CrPt6Sn (P4/mmm) (on the lattice of CrRh6Sn) was studied in GGA-PBEsol, where its density of states within about 0.2 eV of the Fermi level equals 0.931 states/eV per atom, its spin polarisation near the Fermi level equals 58.68 % and its largest spin moment on one atom equals 2.497 μB.
CrInTe4 (chromium indium telluride) (P2/m, no. 10) (uniaxial [010] strain of -3%) was studied in HSE (remark: doubtful: it relaxed to a cell whose proportions differ from the given one's by over 8%), where its density of states within about 0.4 eV of the Fermi level equals 0.155 states/eV per atom, its largest spin moment on one atom equals 3.340 μB, its energy relative to the unstrained cell equals 7.002 meV/atom and its uniaxial stress, positive in tension equals -2.299 GPa.
Within PBEsol+U, Li2CdSiSe3Te (Cm) is found to have a theoretical smallest direct gap of 1.510 eV.
Within HSE, a two-dimensional structure of InSiTe3 (-1.5% in-plane biaxial strain) is found to have an electron affinity of 4.12 eV.
Zr3O (zirconium oxide) (R-3c, no. 167) (uniaxial [11-20] strain of +0.75%) was studied in HSE, where its theoretical band gap equals 0.00 eV.
Within GGA-PBEsol, Pt5Ge (platinum germanide) (Cmmm, no. 65) is found to have a formation energy of -0.15 eV/atom.
Within r²SCAN, BaPbTaNbO6 (F-43m) is found to have a volume of 13.6 Å³/atom.
Within SevenNet-l3i5+D3(BJ) (machine-learned potential), γ-GaSe is found to have a volume of 24.5 Å³/atom. As measured, GaSe (P63/mmc) has a volume of 24.24 Å³/atom (diffraction).
Within GGA-PBEsol, CsTlRuBr6 (cesium thallium ruthenium bromide) (P4/nmm, no. 129) is found to have a volume of 30.3 Å³/atom.
Within r²SCAN, Y4AsP2Sb (Imma, no. 74) (46% unlike-species pairs, Imma ordering) is found to have a formation energy of -1.72 eV/atom.
Within PET-OMat-S (machine-learned potential), Ce2S2Te (P-3m1, no. 164) is found to have a shear modulus (Hill average) of 20.87 GPa, a Young's modulus (Hill average) of 54.63 GPa, an elastic constant C11 of 71.47 GPa, an elastic constant C12 of 40.02 GPa, an elastic constant C13 of 32.34 GPa and an elastic constant C33 of 76.45 GPa.
Sr2Cu3O5 (strontium copper oxide) (Cmmm, no. 65) ((010)-plane biaxial strain: -2%) was studied in MACE-MPA-0 (machine-learned potential), where its energy relative to the unstrained cell equals 5.693 meV/atom and its mean in-plane stress, positive in tension equals -3.501 GPa.
CuAg4 intermetallic (Immm, no. 71) was studied in r²SCAN, where its volume equals 16.2 Å³/atom.
Within HSE, PbCO3 (Pmmn, no. 59) is found to have a density of 6.807 g/cm³, a mean distance to the nearest neighbour of 1.531 Å, a lattice constant a of 5.317 Å, a lattice constant b of 5.262 Å, a lattice constant c of 4.660 Å and a mean distance from the Pb site to its 16 nearest neighbours of 2.952 Å. Experiment gives PbCO3 (cerussite, Pnma) a density of 6.582 g/cm³ (X-ray density).
A15 V3Au (uniaxial [110] strain of +2%) was studied in r²SCAN, where its volume equals 14.3 Å³/atom. In the lab, unstrained V3Au (Pm-3m) shows a volume of 15.57 Å³/atom (diffraction).
Within r²SCAN, InGaZnO4 (indium gallium zinc oxide) (R3m, no. 160) (shear strain of +4.5% between the [11-20] and [1-100] directions) is found to have an electron effective mass of 0.22 m_e. Experiment gives unstrained InGaZnO4 (R-3m) an electron mass of 0.2 m_e (Seebeck coefficient against carrier density).